{"formula": "rhombohedral C5 Ta4 Zr1", "sg": "R-3m, #166", "case": "uniaxially strained by +0.8% along [0001]", "xc": "PBEsol", "cell volume per atom [Å^3/atom]": 11.3}
{"formula": "orthorhombic Ge1 Hf1 O3", "sg": "Amm2, #38", "xc": "PBEsol", "cell volume per atom [Å^3/atom]": 13.8}
{"formula": "MnCoB8", "sg": "P2/m", "xc": "PBE", "cell volume per atom [Å^3/atom]": 7.2}
{"formula": "LiPt6Pd", "sg": "P4/mmm", "case": "-1% uniaxial strain along [001]", "xc": "PBE", "cell volume per atom [Å^3/atom]": 15.0}
{"formula": "orthorhombic Al2 La3 O9 Ti1", "sg": "Cmmm, #65", "case": "-0.8% (001) biaxial strain", "xc": "r2SCAN", "cell volume per atom [Å^3/atom]": 11.2}
{"formula": "tetragonal Ag2 Ba1 Se2", "sg": "I4/mmm, #139", "xc": "PET-OMat-S (machine-learned potential)", "cell volume per atom [Å^3/atom]": 25.6}
{"formula": "2H β-GaSe", "case": "initial symmetry P63/mmc", "xc": "PBE+D3(BJ)", "cell volume per atom [Å^3/atom]": 24.5, "lab value": "volume = 24.13 Å³/atom (diffraction)"}
{"formula": "rhombohedral Ga1 In1 Se2", "sg": "R3m, #160", "case": "-1% (0001) biaxial strain", "xc": "PET-MAD-S 1.6+D3(BJ) (machine-learned potential)", "cell volume per atom [Å^3/atom]": 26.4}
{"formula": "rhombohedral Mn1 O3 Pb1", "sg": "R-3c, #167", "case": "P = 2.5 GPa", "xc": "MACE-MPA-0 (machine-learned potential)", "cell volume per atom [Å^3/atom]": 12.0}
{"formula": "scheelite-type ZrGeO4", "case": "uniaxially strained by +0.75% along [001]", "xc": "PBEsol", "cell volume per atom [Å^3/atom]": 10.4, "lab value": "unstrained ZrGeO4 (I41/a): volume = 10.41 Å³/atom (diffraction)"}
{"formula": "CaCdIn10", "sg": "P6/mmm", "xc": "r2SCAN", "cell volume per atom [Å^3/atom]": 28.7}
{"formula": "orthorhombic Al1 As2 B3 P2", "sg": "Pmm2, #25", "xc": "PBE+D3(BJ)", "cell volume per atom [Å^3/atom]": 17.9}
{"formula": "tetragonal As1 Lu1 O6 Pb2", "sg": "P4/mmm, #123", "case": "P = 20 GPa", "xc": "PET-MAD-S 1.6 (machine-learned potential)", "cell volume per atom [Å^3/atom]": 11.9}
{"formula": "monoclinic Cl4 Cr1 Fe1", "sg": "Cm, #8", "case": "-1.2% (001) biaxial strain", "xc": "rev-vdW-DF2", "cell volume per atom [Å^3/atom]": 20.7}
{"formula": "Al", "sg": "Fm-3m", "xc": "EAM (force field)", "cell volume per atom [Å^3/atom]": 16.4, "lab value": "volume = 16.60 Å³/atom (diffraction)"}
{"formula": "rhombohedral Cd2 I1 P1", "sg": "R3m, #160", "case": "-1% (0001) biaxial strain", "xc": "PET-OMat-S+D3(BJ) (machine-learned potential)", "cell volume per atom [Å^3/atom]": 30.8}
{"formula": "alpha′-CoFe", "xc": "optB88-vdW", "cell volume per atom [Å^3/atom]": 11.4, "lab value": "volume = 11.66 Å³/atom (diffraction)"}
{"formula": "Li2CrO2", "sg": "P-3m1", "xc": "PBEsol", "cell volume per atom [Å^3/atom]": 8.9}
{"formula": "Sc5In2N7", "sg": "I4/mmm", "case": "+1.5% uniaxial strain along [001]", "xc": "PBE", "cell volume per atom [Å^3/atom]": 12.1}
{"formula": "cubic C", "sg": "Fd-3m, #227", "case": "P = 8 GPa", "xc": "PBE", "cell volume per atom [Å^3/atom]": 5.6, "lab value": "C (Fd-3m) at ambient pressure: volume = 5.67 Å³/atom (293 K, diffraction)"}
{"formula": "monoclinic C1 Ge5 Si4 Sn2", "sg": "Cm, #8", "xc": "PET-MAD-S 1.6 (machine-learned potential)", "cell volume per atom [Å^3/atom]": 21.3}
{"formula": "rhombohedral Mo1 N2 Ta1", "sg": "R-3m, #166", "xc": "r2SCAN", "cell volume per atom [Å^3/atom]": 10.4}
{"formula": "orthorhombic Ag1 Nb1 O3", "sg": "Cmcm, #63", "case": "uniaxially strained by -0.5% along [001]", "xc": "PBEsol", "cell volume per atom [Å^3/atom]": 11.9, "lab value": "unstrained Ag1 Nb1 O3 (Pbcm): volume = 12.15 Å³/atom (292 K, diffraction)"}
{"formula": "B1 LuTe", "xc": "r2SCAN+D4", "cell volume per atom [Å^3/atom]": 26.9, "lab value": "volume = 26.48 Å³/atom (diffraction)"}
{"formula": "GaAlAs2", "sg": "Cm", "xc": "GFN1-xTB (tight binding)", "cell volume per atom [Å^3/atom]": 22.8}
{"formula": "hexagonal Ni3 Sn2 Y1", "sg": "P-62m, #189", "xc": "PBE", "cell volume per atom [Å^3/atom]": 17.6}
{"formula": "tetragonal O6 Pb1 Sr2 Ti1", "sg": "P4/mmm, #123", "xc": "LDA", "cell volume per atom [Å^3/atom]": 13.2}
{"formula": "Sr2ZnWO6", "sg": "Fm-3m", "case": "at 4 GPa", "xc": "PBEsol", "cell volume per atom [Å^3/atom]": 12.2, "lab value": "Sr2ZnWO6 (Fm-3m) at ambient pressure: volume = 12.59 Å³/atom (diffraction)"}
{"formula": "trigonal N2 Ti1 Zr1", "sg": "P3m1, #156", "case": "+0.5% (0001) biaxial strain", "xc": "PET-OMAD-S (machine-learned potential)", "cell volume per atom [Å^3/atom]": 10.6}
{"formula": "monoclinic Mo1 Nb1 W2", "sg": "Pm, #6", "case": "P = 2 GPa", "xc": "r2SCAN", "cell volume per atom [Å^3/atom]": 16.2}
{"formula": "rocksalt HfN", "sg": "Fm-3m, #225", "xc": "PET-OMat-S (machine-learned potential)", "cell volume per atom [Å^3/atom]": 11.7, "lab value": "volume = 11.53 Å³/atom (diffraction)"}
{"formula": "Ni3Sn4", "sg": "C2/m", "case": "-1% uniaxial strain along [001]", "xc": "MACE-MPA-0 (machine-learned potential)", "cell volume per atom [Å^3/atom]": 18.3, "lab value": "unstrained Ni3Sn4 (C2/m): volume = 17.86 Å³/atom (diffraction)"}